Simulation summary

Compound	Space group	Case	Method	Remark	Result	experiment
Mo4GaGeC2	P-6m2	(11-20) surface, 7.7 Å film	HISS	doubtful: it includes the strain energy of another functional's geometry	surface energy 2.31 J/m2	-
trigonal NbMoCo8Al2	P3m1	neutral vacant aluminum site (Va_Al) (next to 3 Al, 12 Co and 1 Nb), 36-atom cell, chemical potentials of the pure elements	DFT-r2SCAN	-	defect formation energy 2.69 eV	-
Lu2SiO5	P21/c	Li substituting for Si, 1 in 4	r2SCAN+rVV10	-	net spin moment of the cell 3 μB; largest spin moment on one atom 0.715 μB	-
tetragonal YIr2GaSi(100) surface	P4/nmm	8.1-Å-thick slab	DFT-HSE06	-	density of states within about 0.2 eV of the Fermi level 0.485 states/eV per atom	-
Au5Cu4Al	P4/mmm	neutral Au-on-Cu antisite (next to 1 Al, 8 Au and 5 Cu), 40-atom cell, from the pure elements	optPBE-vdW	doubtful: it includes the strain energy of another functional's geometry	defect formation energy 0.48 eV	-
monoclinic CsPdTe(010) surface	C2/m	6.9-Å-thick slab	DFT-PBEsol	-	ionization energy 3.52 eV	-
rhombohedral SrMgZn2(11-20) surface	R-3m	9.2-Å-thick slab	DFT-HSE06	-	density of states within about 0.2 eV of the Fermi level 0.464 states/eV per atom	-
LuBiO4	I41/a	-	DFT-PBEsol	-	volume 12.6 Å³/atom	-
LaMn2SiN	Cmcm	-	PET-OMat-S (machine-learned potential)	not the ground state	energy of formation -0.78 eV/atom	-
tetragonal HfTiMoCu	P4mm	neutral vacant molybdenum site (Va_Mo), 32-atom cell, chemical potentials of the pure elements	DFT-HSE06	doubtful: it includes the strain energy of another functional's geometry	defect formation energy 2.08 eV	-
orthorhombic FrPbBi(100) surface	Imm2	10.3-Å-thick slab	MS1	-	ionization energy 3.18 eV	-
cubic Ra2LuMoO6	Fm-3m	-	PET-MAD-S 1.6 (machine-learned potential)	-	longitudinal speed of sound in a polycrystal 4.824 km/s; transverse speed of sound in a polycrystal 2.749 km/s; elastic Debye temperature 369.4 K	-
trigonal NbFe8Al3	P3m1	lead at the aluminum position (Pb_Al) (next to 3 Al, 12 Fe and 1 Nb), 1 of 9 replaced	TM	-	density of states within about 0.4 eV of the Fermi level 0.803 states/eV per atom; spin polarisation near the Fermi level -1.09 %; net spin moment of the cell 44.04 μB; largest spin moment on one atom 2.088 μB	-
MgPb2Sn3Te6	C2/m	Bi substituting for Sn (site 2 of 2), 11.1% Bi	DFT-HSE06	-	calculated widest gap near the Fermi level 0.666 eV; calculated gap between filled and empty levels 0.000 eV	-
trigonal Co2AlSi2	P-3m1	sodium at the silicon position (Na_Si), dopant: Na, 25%	DFT-HSE06	-	density of states within about 0.4 eV of the Fermi level 0.273 states/eV per atom	-
Sc6Ga2O	Fm-3m	neutral O vacancy, 36-atom cell, from the pure elements	SevenNet-l3i5 (machine-learned potential)	-	defect formation energy 6.50 eV	-
triclinic Ag2Zn2AlGaTe6	P1	-	DFT-PBEsol	-	volume 29.2 Å³/atom	-
rhombohedral IrCo2AgAl4(11-20) surface	R-3m	6.3-Å-thick slab	DFT-PBEsol	-	calculated band gap 0.00 eV	-
spinel Mg2VO4	-	germanium at the magnesium position (Ge_Mg), 1 of 8 replaced	DFT-PBEsol	-	lattice constant a 8.338 Å; mean distance from the doped site to its 6 nearest neighbours 1.939 Å; change in volume per atom 0.384 %	-
tetragonal AcOBr (actinium oxybromide)	P4/nmm	-	DFT-r2SCAN	-	calculated band gap 4.73 eV	-
Y2Cu2Te	P-6m2	Mn substituting for Cu (site 2 of 2), 5.56% Mn	DFT-PBEsol	doubtful	net spin moment of the cell 2.549 μB	-
TaW6	R-3	(10-10) surface, 3.4 Å film	DFT-HSE06	doubtful: it includes the strain energy of another functional's geometry	surface energy 3.78 J/m2	-
Fe2Co	P-3m1	(10-10) surface, 13.7 Å film	DFT-PBEsol	-	density of states within about 0.2 eV of the Fermi level 0.610 states/eV per atom; spin polarisation near the Fermi level -34.21 %; largest spin moment on one atom 2.869 μB	-
In2Al2AsSb3	P3m1	(11-20) surface, 8.8 Å film	DFT-PBEsol	-	surface energy 0.46 J/m2	-
tetragonal VGeSb	P4/nmm	-	PET-OMat-S (machine-learned potential)	-	lowest optical phonon at the zone centre (negative if imaginary) 102.5 cm⁻¹	-
monoclinic ZnHg3Ge2Te8	C2	-	DFT-PBEsol	-	energy of formation -0.13 eV/atom	-
hexagonal TiVC2(11-20) surface	P63/mmc	4.5-Å-thick slab	DFT-r2SCAN	doubtful: the cells may be in different spin or electronic states, so their differences needn't come from the stated change	density of states within about 0.2 eV of the Fermi level 0.488 states/eV per atom	-
delafossite copper gallium oxide	R-3m	gold at the gallium position (Au_Ga), dopant: Au, 25%	HSEsol	-	calculated widest gap near the Fermi level 1.700 eV; calculated gap between filled and empty levels 1.700 eV	undoped CuGaO2 (R-3m): band gap 2.55 eV (powder, optical absorption)
tetragonal BaCaGa(101) surface	P4/nmm	17.2-Å-thick slab	DFT-PBEsol	-	calculated band gap 0.00 eV	-
tetragonal TaW2Mo5	P42/mmc	-	DFT-PBEsol	-	calculated band gap 0.00 eV	-
monoclinic Al2AsN	Cm	-	PET-OMAD-S (machine-learned potential)	-	energy of mixing from AlN and AlAs in the P63mc structure 195.5 meV/atom	-
parkerite-type Ni3Bi2Se2	-	neutral vacant bismuth site (Va_Bi) (site 1 of 2), 28-atom cell, chemical potentials of the pure elements	DFT-HSE06	doubtful: it includes the strain energy of another functional's geometry	defect formation energy 1.09 eV	-